First-principles data

Within rSCAN, a 2D slab of WSSe [P$\bar{3}$m1, trigonal] (1 ML) (remark: doubtful) is found to have an E$_{vac}$ − E$_{VBM}$ of 6.02 eV.

InAlS$_{3}$ (indium aluminum sulfide) [P6$_{3}$/mmc, hexagonal] was studied in HSE03, where its calculated largest spacing between adjacent energy levels near the Fermi level equals 2.182 eV and its calculated gap between the highest occupied and lowest unoccupied levels equals 2.182 eV.

The (100) surface of Sr$_{3}$Hg$_{2}$ intermetallic [P4/mbm, tetragonal] (4.6 Å thick layer) was studied in MACE-MPA-0 (machine-learned potential), where its surface formation energy equals 0.43 J m⁻².

L12 Ni3Pd [Pm-3m] was studied in MACE-MPA-0 (machine-learned potential), where its longitudinal acoustic velocity (polycrystalline average) equals 5.676 km s⁻¹, its shear sound speed (polycrystalline) equals 3.026 km s⁻¹ and its Debye temperature from elastic wave velocities equals 438.1 K.

a (11$\bar{2}$0)-oriented Ca$_{2}$SbBr surface [P$\bar{6}$m2, hexagonal] (7.9 Å thick layer) was studied in PBEsol, where its surface formation energy equals 0.32 J m⁻².

Within LDA, PbMnCl$_{2}$I$_{2}$ [P2/m, monoclinic] is found to have a maximum atom-resolved spin moment of 4.272 Bohr magnetons.

InBiSc$_{2}$Te$_{6}$ (indium bismuth scandium telluride) [Pm, monoclinic] was studied in PBE+D3(BJ), where its bulk elastic modulus equals 35 GPa.

The (101) surface of HfGeO4 [I41/a] (8.8 Å film) was studied in PBE (remark: doubtful: it includes the strain energy of another functional's geometry), where its surface formation energy equals 1.50 J m⁻².

A Sr dopant on an Y site (site 3 of 3) in Y$_{3}$Sc$_{2}$InN$_{6}$ (yttrium scandium indium nitride) [P3m1, trigonal] (1 out of 9) was studied in r2SCAN, where its substitution energy equals 3.74 eV.

A 2D slab of SnSSe [P2$_{1}$/m, monoclinic] (1 ML) was studied in PET-MAD-S 1.6+D3(BJ) (machine-learned potential), where its cleavage energy E$_{cl}$ equals 0.29 J m⁻².

Within PET-OMat-S (machine-learned potential), a neutral Mg vacancy (site 1 of 7) in LiMg$_{14}$Zr intermetallic [Amm2, orthorhombic] (32-site supercell, all Δμ = 0 relative to the elemental phases) is found to have a formation enthalpy of 0.79 eV.

Within LDA, the (10$\bar{1}$0) surface of MoGe (molybdenum germanide) [P6/mmm, hexagonal] (6.2 Å thick layer) is found to have a workfunction of 4.60 eV.

a (100)-oriented TaNbAsP surface [Imm2, orthorhombic] (8.4 Å thick layer) was studied in RPBE (remark: doubtful: it includes the strain energy of another functional's geometry), where its surface formation energy equals 2.25 J m⁻².

Cs$_{2}$PdHgI$_{6}$ (cesium palladium mercury iodide) [I4/mmm, tetragonal] was studied in PBE (remark: doubtful), where its hole effective mass (harmonic mean over directions) equals 1.309 m_0.

Within PBEsol, neutral antisite Ti on the Hf sublattice in HfTi$_{2}$ intermetallic [P$\bar{3}$m1, trigonal] (Ti-rich limit, 24-atom supercell) is found to have a formation enthalpy of 0.06 eV.

Within SCAN, a (001)-oriented film of Co$_{2}$GaAs (cobalt gallium arsenide) (ca. 9 Å thick, in the ordered crystal's own setting, outermost Co sites occupied by Pt) (remark: doubtful) is found to have a workfunction of 4.98 eV.

A Pb dopant on a Pt site in Mo$_{6}$IrPt intermetallic [Pm$\bar{3}$, cubic] (1 out of 4) was studied in AM05 (remark: doubtful: the average over energy may be far from the value at the Fermi level itself, and can even change the other way), where its DOS within ~0.4 eV of E$_{F}$ equals 1.042 states/eV per atom.

ZrTe5 [Cmcm] was studied in HSEsol, where its calculated gap between the highest occupied and lowest unoccupied levels equals 0.029 eV.

In (indium metal) [P6$_{3}$/mmc, hexagonal] was studied in PBEsol, where its V/N equals 25.6 Å³/atom. Experimentally, In (I4/mmm) has a volume of 26.14 Å³/atom (diffraction).

a (111)-oriented Cu3Au-type TiPt$_{3}$ surface (6.8 Å thick layer) was studied in PET-OMat-S (machine-learned potential), where its surface formation energy equals 1.68 J m⁻².

Within LDA, a neutral Cs vacancy (site 2 of 2) in Cs$_{2}$ZrBr$_{3}$I$_{3}$ [R3m, rhombohedral] (36-site supercell, all Δμ = 0 relative to the elemental phases) (remark: doubtful: it includes the strain energy of another functional's geometry) is found to have a formation enthalpy of 4.59 eV.

Within PBEsol, GaAlNAs [P3m1] is found to have a V/N of 16.1 Å³/atom.

Within PET-OMAD-S+D3(BJ) (machine-learned potential), a 2D slab of TiSn$_{2}$S$_{6}$ (titanium tin sulfide) [C2/m, monoclinic] (2 ML) is found to have a cleavage energy E$_{cl}$ of 0.60 J m⁻².

Within HSEsol, a neutral interstitial C atom in ZrCr$_{2}$N$_{3}$ (zirconium chromium nitride) [Fmmm, orthorhombic] (24-atom supercell) is found to have a net spin magnetisation per cell of 1.111 Bohr magnetons and a maximum atom-resolved spin moment of 2.253 Bohr magnetons.

Within r2SCAN, hexagonal Na3Sb [P63/mmc] is found to have a V/N of 29.1 Å³/atom. In experiments on Na3Sb (P63/mmc), the volume is 29.48 Å³/atom (diffraction).

Within PBEsol, the (11-20) surface of CuInPI [R3m] (14.5 Å film) is found to have an E$_{vac}$ − E$_{VBM}$ of 4.70 eV.

wurtzite magnesium telluride [P6$_{3}$mc, hexagonal] was studied in r2SCAN (remark: doubtful: it includes the strain energy of another functional's geometry), where its formation enthalpy equals -1.06 eV/atom. Experiment gives it a formation enthalpy of -208 kJ/mol, or -1.08 eV/atom (powder, tabulated experimental enthalpy).

Within GFN1-xTB (tight binding), SnSi$_{6}$C$_{7}$ [R3m, rhombohedral] is found to have a Hill shear modulus of 125.7 GPa, a Hill Young's modulus E$_{H}$ of 312.0 GPa, an elastic stiffness constant C$_{11}$ of 397.3 GPa and an elastic stiffness constant C$_{12}$ of 127.0 GPa.

a (001)-oriented rock-salt aluminium nitride surface (6.1 Å thick layer) was studied in PBEsol, where its calculated VBM–CBM gap equals 3.27 eV. Measurements on bulk AlN (wurtzite, P63mc) find a band gap of 6.02 eV (298 K).

Within PBE+D3(BJ), InGaSeTe [P3m1] is found to have a Hill shear modulus of 15.36 GPa, a Hill Young's modulus E$_{H}$ of 38.57 GPa, an elastic stiffness constant C$_{11}$ of 62.23 GPa, an elastic stiffness constant C$_{12}$ of 16.05 GPa, an elastic stiffness constant C$_{13}$ of 13.28 GPa and an elastic stiffness constant C$_{33}$ of 35.83 GPa.

Within MACE-MPA-0 (machine-learned potential), Mg4SnGeSi2N8 [P1] is found to have a bulk elastic modulus of 146 GPa.

Nb$_{2}$CN [Pnnm, orthorhombic] was studied in SevenNet-0 (machine-learned potential), where its V/N equals 11.2 Å³/atom.